tetragonal AgCuAl₂Se₄ (space group #82) / HSE06 (remark: without LO-TO splitting) / highest optical phonon frequency at Γ 369 cm⁻¹
tetragonal ordered Mg₀.₅Cd₀.₅GeAs₂ (space group #82), at a pressure of 3 GPa / r2SCAN (remark: without LO-TO splitting) / highest optical phonon frequency at Γ 316 cm⁻¹
monoclinic ordered Cu₂Sn₀.₅Si₀.₅S₃ (space group #8) / HSE06 (remark: without LO-TO splitting) / highest optical phonon frequency at Γ 547 cm⁻¹
trigonal HfZrSnS₆ (space group #149), with the lattice vectors of HfZrSnSe₆ / rVV10 (remark: without LO-TO splitting) / highest optical phonon frequency at Γ 288 cm⁻¹
hexagonal WPt₅ (space group #189), uniaxially strained by +3% along [1-100], zero transverse strain / SevenNet-0 (machine-learned potential) (remark: without LO-TO splitting) / highest optical phonon frequency at Γ 117 cm⁻¹
orthorhombic Ti₂VMoN₂ (space group #44) / PET-OMAD-S (machine-learned potential) (remark: without LO-TO splitting) / highest optical phonon frequency at Γ 692 cm⁻¹
tetragonal SrZn₂SnGe (space group #107) / HSE06 (remark: without LO-TO splitting) / highest optical phonon frequency at Γ 209 cm⁻¹
orthorhombic NbCuNi₆ (space group #65), at a pressure of 8 GPa / PBEsol (remark: without LO-TO splitting) / highest optical phonon frequency at Γ 302 cm⁻¹
tetragonal SrMgSb (space group #139), at a pressure of 8 GPa / r2SCAN (remark: without LO-TO splitting) / highest optical phonon frequency at Γ 273 cm⁻¹
tetragonal Hf₂TaVC₄ (space group #139) / PET-OMat-S (machine-learned potential) (remark: without LO-TO splitting) / highest optical phonon frequency at Γ 708 cm⁻¹
monoclinic ordered Cd₀.₂₅Zn₀.₅Hg₀.₂₅Se₀.₂₅Te₀.₇₅ (space group #8), (001) in-plane biaxial strain of +2% / PBEsol (remark: without LO-TO splitting) / highest optical phonon frequency at Γ 179 cm⁻¹
orthorhombic ordered In₀.₂₅Ga₀.₇₅As₀.₅Sb₀.₅ (space group #38), at a pressure of 8 GPa / r2SCAN (remark: without LO-TO splitting) / highest optical phonon frequency at Γ 271 cm⁻¹
orthorhombic KSnH (space group #40) / BEEF-vdW (remark: without LO-TO splitting) / highest optical phonon frequency at Γ 1409 cm⁻¹
cubic TiAgZn₂ (space group #225), with the lattice vectors of ZrAgZn₂ / HSE06 (remark: without LO-TO splitting) / highest optical phonon frequency at Γ 201 cm⁻¹
rhombohedral Ga₄Al₃N₃Sb₄ (space group #160) / PBEsol (remark: without LO-TO splitting) / highest optical phonon frequency at Γ 694 cm⁻¹
HgZnSeTe (space group I212121), at 8 GPa / r2SCAN (remark: without LO-TO splitting) / highest optical phonon frequency at Γ 261 cm⁻¹
LuHfN (space group P-6m2), on the lattice of ScHfN / SevenNet-l3i5 (machine-learned potential) (remark: without LO-TO splitting) / highest optical phonon frequency at Γ 395 cm⁻¹
hexagonal Cs₃BO₃ (space group #176) / PBEsol (remark: without LO-TO splitting) / highest optical phonon frequency at Γ 1191 cm⁻¹
orthorhombic AgBiSCl₂ (space group #63) / PET-OMAD-S (machine-learned potential) (remark: without LO-TO splitting) / highest optical phonon frequency at Γ 320 cm⁻¹
rhombohedral La₂Rh₃Ge (space group #166) / r2SCAN (remark: without LO-TO splitting) / highest optical phonon frequency at Γ 244 cm⁻¹
tetragonal CuO (space group #131), with the lattice vectors of AgO / PBEsol (remark: without LO-TO splitting) / highest optical phonon frequency at Γ 338 cm⁻¹; vs expt.: unstrained CuO (monoclinic tenorite, C2/c): highest zone-centre phonon = 633.5 cm⁻¹ (powder, in situ Raman)
LiRuAs (space group P-62m) / PBEsol (remark: without LO-TO splitting) / highest optical phonon frequency at Γ 436 cm⁻¹
tetragonal YSbV₂O₈ (space group #119) / r2SCAN (remark: without LO-TO splitting) / highest optical phonon frequency at Γ 896 cm⁻¹
Ti6O (space group P-31m), +3.6% uniaxial strain along [0001], other dimensions held / PET-OMat-S (machine-learned potential) (remark: without LO-TO splitting) / highest optical phonon frequency at Γ 460 cm⁻¹